According to DFT (r2SCAN), CaHgO2 (C2/m) has an electronic permittivity by r2SCAN of 4.03.

According to DFT (r2SCAN), ScRh<sub>2</sub>In (P6<sub>3</sub>/mmc, no. 194) has a resistivity at 300 K of a square wire 8 nm wide in r2SCAN, with any correction for spin-orbit coupling of 72.4 μΩ cm, a Drude lifetime of the electrons at 300 K in r2SCAN, with any correction for spin-orbit coupling of 6.4 fs, a phonon-limited resistivity at 77 K by Ziman's formula in r2SCAN, with any correction for spin-orbit coupling of 11.46 μΩ cm, a plasma energy in r2SCAN of 3.61 eV, a rise of the phonon-limited resistivity with temperature at 300 K in r2SCAN, with any correction for spin-orbit coupling of 0.348 % per K and a ratio of the highest to the lowest resistivity by direction in r2SCAN, with any correction for spin-orbit coupling of 1.18.

According to DFT (r2SCAN), Cu<sub>2</sub>GeSb (P-6m2, no. 187) has a bulk modulus of 97 GPa.

According to DFT (r2SCAN), TaO<sub>2</sub>Br (Cmcm, no. 63) (remark: without LO-TO splitting) has a highest zone-center phonon of 664 cm⁻¹.

At the DFT (r2SCAN) level, InNbO<sub>2</sub>F (P4mm, no. 99) shows a volume of 14.2 Å³ per atom.

At the r2SCAN+rVV10 level, SrCa2Sn3N6 (P-3m1) shows a formation energy of -0.63 eV per atom.

According to DFT (PBEsol), the Ti<sub>2</sub>NbGaH (112) surface (P4/mmm, no. 123) has a work function of 4.00 eV.

According to r2SCAN, of the electrons alone, at long wavelengths, Ac<sub>2</sub>CuSbTe<sub>5</sub> (Pnma, no. 62) has a refractive index of 3.846 and a birefringence of 0.310.

At the DFT (r2SCAN) level, OsGaP (Aea2, no. 41) shows a density of 10.91 g/cm³, an energy above competing phases of 272 meV/atom and a cohesive energy of 4.94 eV/atom.

At the DFT (r2SCAN) level, SnOF2 (C2/c) shows a bulk modulus of 41 GPa.

According to DFT (r2SCAN), the Bi<sub>4</sub>AsO<sub>4</sub>Te (311) surface (Cmmm, no. 65) has a surface energy of 0.31 J/m².

According to r2SCAN+rVV10, GeSe (R-3m, no. 166) has a volume of 23.9 Å³ per atom. In the lab, GeSe (Pnma) shows a volume of 22.57 Å³/atom (diffraction).